Ba2 O6 Sn1 Ti1 in Fm3̄m by GGA-PBEsol → E_f -2.77 eV atom⁻¹
Co1 Pt1 W6 in Pm3̄ by EAM (force field) (remark: without LO-TO splitting) → highest Γ-point phonon frequency 293 1/cm
In1 N5 Y4 in R3̄m, cell parameters taken from Sc₄InN₅ by GGA-PBE → theoretical bandgap 0.38 eV
Li2Ag in P6/mmm by r²SCAN (remark: without LO-TO splitting) → highest Γ-point phonon frequency 398 1/cm
O6 Sr2 Ti1 Zr1 in Amm2, under 6 GPa by rigid-ion Morse (force field) (remark: doubtful) → atomic volume 12.9 Å3/atom
B2 N1 Sb1 in P3̄m1 by rev-vdW-DF2 → density 5.555 g/cm³, mean distance to the closest neighbouring atom 2.124 Å, a-axis length 2.819 Å, c 6.836 Å, ⟨d_NN⟩ (Sb site, 6-fold coordination) 2.819 Å
Cs₂Se (cesium selenide) in Pnma, initially P21/c by HSE06@PBE → theoretical bandgap 2.77 eV
In2 La1 O6 P1 in P3̄m1 by MACE-MPA-0+D3(BJ) (machine-learned potential) → K_0 124 GPa
Co6Pd in P-3m1 by PET-OMat-S (machine-learned potential) → atomic volume 11.6 Å3/atom
Mo1 S4 Ti1 in P2/m, +1% biaxial strain parallel to (001) by LDA → theoretical bandgap 0.00 eV
Al1 I1 Mg1 Se2 in P2/m by GGA-PBEsol → G_VRH 17.25 GPa, E_VRH 44.25 GPa, Poisson's ratio from the Hill-averaged bulk and shear moduli 0.282, longitudinal acoustic velocity (polycrystalline average) 3.710 km/s, transverse acoustic velocity v_T in polycrystalline form 2.043 km/s
Cd1 Cl2 F2 K2 in P4/mmm by rev-vdW-DF2 → theoretical bandgap 3.25 eV
CrTiCN in P4/mmm by GGA-PBE (remark: not the ground state) → total magnetic moment per atom 0.59 μB/atom
rock-salt yttrium monoselenide in Fm3̄m by optB88-vdW → atomic volume 24.1 Å3/atom [measured: volume = 23.76 Å³/atom (diffraction)]
Sn5Ge3 in P-43m by GGA-PBEsol → K_0 49 GPa
wurtzite cadmium telluride in P6₃mc by PET-MAD-S 1.6 (machine-learned potential) (remark: without LO-TO splitting) → highest Γ-point phonon frequency 142 1/cm [measured: CdTe (F-43m): highest zone-centre phonon = 141 cm⁻¹ (Raman scattering)]
ordered W₀.₇₅Mo₀.₂₅Se₂ in Pmm2, +1% biaxial strain parallel to (010) by GFN1-xTB (tight binding) → atomic volume 19.4 Å3/atom
Co1 Hf1 Ni1 Si2 in I4̄m2, under uniaxial strain of +3% in the [001] direction by GGA-PBE → average strain perpendicular to the loading direction -1.101 %
Al1 C1 Cr1 Ti1 in P3m1, under uniaxial strain of +1.5% in the [0001] direction by SevenNet-0 (machine-learned potential) → energy relative to the unstrained structure 1.531 meV atom⁻¹, stress along the uniaxial loading direction (positive for tension) 2.624 GPa
L12 Ni3Ge in Pm-3m by GGA-PBE → density 9.023 g/cm³, mean distance to the closest neighbouring atom 2.529 Å, a-axis length 3.577 Å, ⟨d_NN⟩ (Ni site, 12-fold coordination) 2.529 Å [measured: a = 3.572 Å]
Ge1 Hf4 O16 Si2 Ti1 in P4̄m2 by PET-OMat-S (machine-learned potential) → K_0 208 GPa
ordered Hf₀.₅Ti₀.₅O₂ in I4₁md, +1.5% biaxial strain parallel to (001) by LDA → atomic volume 11.3 Å3/atom
Ni3Si in Pm-3m by GGA-PBE (remark: doubtful: it includes the strain energy of another functional's geometry) → E_f -0.44 eV atom⁻¹ [measured: formation enthalpy = -35.5 kcal/mol (β', cubic)]
Al2 As1 Ga6 P7 in P3m1 by r²SCAN+rVV10 (remark: doubtful: it includes the strain energy of another functional's geometry) → E_f -0.53 eV atom⁻¹